Compound, Symmetry, Case, Functional, Remark, Highest optical phonon frequency at Γ [1/cm], experiment
molybdic oxide-II, P21/m, -, rVV10, without LO-TO splitting, 994, "MoO3 (orthorhombic alpha, Pnma): highest zone-centre phonon 996 cm⁻¹ (300 K, micro-Raman)"
LaBiGa2O6, P4/mmm, -, GGA-PBE, without LO-TO splitting, 660, -
HfGeSi4N8, Pm, -, GGA-PBE, without LO-TO splitting, 1043, -
In2LiGe, F-43m, -, GGA-PBE, without LO-TO splitting, 201, -
double perovskite cesium silver indium bromide, Fm-3m, -, GGA-PBE, without LO-TO splitting, 157, -
zinc-blende SiGe, F-43m, "+3.6% biaxial strain in the (110) plane, other dimensions held", Tersoff (force field), without LO-TO splitting, 417, "Si0.5Ge0.5 (diamond-type random alloy, Fd-3m): highest zone-centre phonon 490 cm⁻¹ (film, 300 K, Raman scattering)"
CsCl-type cesium fluoride, Pm-3m, -, GGA-PBEsol, without LO-TO splitting, 86, "CsF (Fm-3m): highest zone-centre phonon 127 cm⁻¹ (film, far-infrared transmission)"
zinc-blende ZnTe, -, -1.5% [110] uniaxial strain, GGA-PBE, without LO-TO splitting, 171, "unstrained ZnTe (zinc blende, F-43m): highest zone-centre phonon 177 cm⁻¹ (single crystal, 300 K, off-resonance Raman)"
CaCd2P2, P-3m1, +0.8% uniaxial strain along [11-20], GGA-PBEsol, without LO-TO splitting, 254, -
ordered Hf0.5Ti0.5Ge, Pmma, -, MACE-MPA-0 (machine-learned potential), without LO-TO splitting, 225, -
ordered CuSe0.5Te0.5, P-6m2, "under uniaxial strain of +1.6% in the [0001] direction, other dimensions fixed", GGA-PBEsol, without LO-TO splitting, 177, -
LiCuIBr, P3m1, -, PBE+U+SOC, without LO-TO splitting, 268, -
NiSi2, Fm-3m, "-3% uniaxial strain along [001], other dimensions held", revPBE, without LO-TO splitting, 354, -
InGaP2, P3m1, -, GGA-PBEsol, without LO-TO splitting, 352, "InGaP2 (alloy, F-43m): highest zone-centre phonon 372 cm⁻¹ (infrared transmission)"
ordered AlP0.75As0.25, Amm2, -, PBE+D3(BJ), without LO-TO splitting, 438, -
Sc3AlO6, R3, -, MACE-MPA-0 (machine-learned potential), without LO-TO splitting, 642, -
CuCoPtNi, Pmmm, -, PET-OMat-S (machine-learned potential), without LO-TO splitting, 235, -
CrTaO4, Cmmm, -1% biaxial strain in the (001) plane, MACE-MPA-0 (machine-learned potential), without LO-TO splitting, 816, -
ordered In0.25Ga0.75N, P3m1, -, PET-OMat-S (machine-learned potential), without LO-TO splitting, 682, -
Cs2LiInCl6, Fm-3m, -, WC, without LO-TO splitting, 276, "Cs2LiInCl6 (R-3m): highest zone-centre phonon 321 cm⁻¹ (powder, Raman)"
Tl2Te5, I4/m, -, PW91, without LO-TO splitting, 140, -
HfWNb2O8, Pmmm, -, MACE-MPA-0 (machine-learned potential), doubtful: it relaxed to a cell whose proportions differ from the given one's by over 8%; without LO-TO splitting, 626, -
Pb2MgSe2Te, P-3m1, -, GGA-PBEsol, without LO-TO splitting, 211, -
ordered In0.5Ga0.5Sb, P3m1, at a pressure of 3 GPa, GGA-PBEsol, without LO-TO splitting, 221, -
tetranickel nitride (Ni4N), P-43m, -, PET-OMat-S (machine-learned potential), without LO-TO splitting, 679, -
ordered Mg0.5Zn0.5O, P4/mmm, "biaxial ε∥ = -3%, (001) plane", GGA-PBEsol, without LO-TO splitting, 480, -
YNiBi, F-43m, constrained to the YPtBi lattice, GGA-PBE, without LO-TO splitting, 137, -
ordered Cd0.5Zn1.5SnO3, Pmm2, -, MACE-MPA-0+D3(BJ) (machine-learned potential), without LO-TO splitting, 601, -
α-Ti, P63/mmc, "+1.5% biaxial strain in the (0001) plane, other dimensions held", MEAM (force field), without LO-TO splitting, 246, -
TiWC, P3m1, -, MACE-MPA-0 (machine-learned potential), without LO-TO splitting, 544, -
RbCdSb, P4/nmm, "+2.4% biaxial strain in the (001) plane, other dimensions held", r²SCAN, without LO-TO splitting, 131, -
ordered Sn0.5Si0.5O2, C2221, -, GGA-PBE, without LO-TO splitting, 1023, -